DFT results

Task: estimate the GGA-PBE result for CsKSe3 (space group Cmc21).
Answer: crystal density 3.741 g/cm^3, mean distance to the closest neighbouring atom 2.845 Å, cell length a 8.109 Å, lattice parameter b 10.93 Å, lattice parameter c 8.191 Å and average distance between Cs and its 8 nearest neighbours 3.704 Å

Task: estimate the GGA-PBEsol result for Ag3AsS4 (space group Pmn2_1).
Answer: crystal density 5.029 g/cm^3, mean distance to the closest neighbouring atom 2.313 Å, cell length a 7.740 Å, lattice parameter b 6.871 Å, lattice parameter c 6.541 Å and average distance between As and its 4 nearest neighbours 2.218 Å
When it is measured, a = 7.801, b = 6.973, c = 6.567 Å (diffraction, on the paper's own axes).

Q: What does GGA-PBE give for Sn2CuAu (space group P-3m1)?
A: The crystal density is 9.618 g/cm^3, the mean distance to the closest neighbouring atom is 2.718 Å, the average distance between Cu and its 8 nearest neighbours is 2.746 Å and the average distance between Au and its 8 nearest neighbours is 2.828 Å.

Q: What does r²SCAN give for Ag4OF (space group P2/m)?
A: The crystal density is 8.873 g/cm^3, the mean distance to the closest neighbouring atom is 2.341 Å, the average distance between F and its 6 nearest neighbours is 2.416 Å and the average distance between O and its 6 nearest neighbours is 2.329 Å.

Q: What does LDA give for LiTaO3 (space group P4/mbm)?
A: The crystal density is 7.079 g/cm^3, the mean distance to the closest neighbouring atom is 2.037 Å, the cell length a is 5.329 Å, the lattice parameter c is 3.897 Å and the average distance between Li and its 8 nearest neighbours is 2.507 Å.
When LiTaO3 (trigonal, R3c) is measured, the density is 7.45 g/cm³ (single crystal, 298 K).

Task: estimate the GGA-PBEsol result for Mg3AsP (space group Cmme).
Answer: crystal density 2.655 g/cm^3, mean distance to the closest neighbouring atom 2.605 Å, cell length a 8.465 Å, lattice parameter b 8.705 Å, lattice parameter c 6.070 Å and average distance between P and its 6 nearest neighbours 2.595 Å

Task: estimate the r²SCAN result for ordered W1.5Mo0.5Ru (space group Amm2).
Answer: crystal density 15.43 g/cm^3, mean distance to the closest neighbouring atom 2.704 Å, cell length a 3.894 Å, lattice parameter b 3.866 Å, lattice parameter c 12.14 Å and average distance between Mo and its 8 nearest neighbours 2.715 Å

Q: What does GGA-PBE give for NaLiTa2O6 (space group R3)?
A: The crystal density is 6.932 g/cm^3, the mean distance to the closest neighbouring atom is 2.001 Å, the cell length a is 5.398 Å, the lattice parameter c is 13.89 Å and the average distance between Ta and its 3 nearest neighbours is 1.932 Å.

Task: estimate the GGA-PBEsol result for PbCdSnTe2Se (space group Cm).
Answer: crystal density 7.369 g/cm^3, mean distance to the closest neighbouring atom 2.942 Å, cell length a 18.73 Å, lattice parameter b 4.373 Å, lattice parameter c 8.740 Å and β angle of the conventional unit cell 103.4 degrees

Q: What does GGA-PBE give for B4PN3 (space group Pm-3m)?
A: The crystal density is 3.450 g/cm^3, the mean distance to the closest neighbouring atom is 1.912 Å, the cell length a is 3.825 Å, the average distance between P and its 6 nearest neighbours is 1.912 Å and the average distance between N and its 6 nearest neighbours is 1.912 Å.

Task: estimate the GGA-PBEsol result for Na2ZrSe3 (space group P-1).
Answer: crystal density 4.414 g/cm^3, mean distance to the closest neighbouring atom 2.669 Å, cell length a 5.649 Å, lattice parameter b 6.865 Å, lattice parameter c 8.455 Å and average distance between Zr and its 4 nearest neighbours 2.635 Å

Q: What does GGA-PBE give for Ag5W3 (space group Im-3m)?
A: The crystal density is 13.36 g/cm^3, the mean distance to the closest neighbouring atom is 2.803 Å, the cell length a is 6.472 Å and the average distance between Ag and its 8 nearest neighbours is 2.803 Å.

Task: estimate the GGA-PBEsol result for LaYNb2O8 (space group P2).
Answer: crystal density 5.877 g/cm^3, mean distance to the closest neighbouring atom 1.980 Å, cell length a 5.179 Å, lattice parameter b 5.532 Å, lattice parameter c 5.375 Å and β angle of the conventional unit cell 96.36 degrees

Q: What does GGA-PBE give for W2Cr2P3N (space group P3m1)?
A: The crystal density is 9.485 g/cm^3, the mean distance to the closest neighbouring atom is 2.306 Å, the cell length a is 3.085 Å, the lattice parameter c is 12.29 Å, the average distance between N and its 6 nearest neighbours is 2.147 Å and the average distance between P and its 6 nearest neighbours is 2.429 Å.

Q: What does GGA-PBE give for B4SbAs3 (space group P-43m)?
A: The crystal density is 5.377 g/cm^3, the mean distance to the closest neighbouring atom is 2.125 Å, the cell length a is 4.938 Å, the average distance between As and its 4 nearest neighbours is 2.112 Å and the average distance between Sb and its 4 nearest neighbours is 2.221 Å.

Task: estimate the r²SCAN result for Ca6SiGeN2 (space group Fm-3m).
Answer: crystal density 2.794 g/cm^3, mean distance to the closest neighbouring atom 2.592 Å, cell length a 9.575 Å, average distance between Ge and its 12 nearest neighbours 3.385 Å and average distance between Si and its 12 nearest neighbours 3.385 Å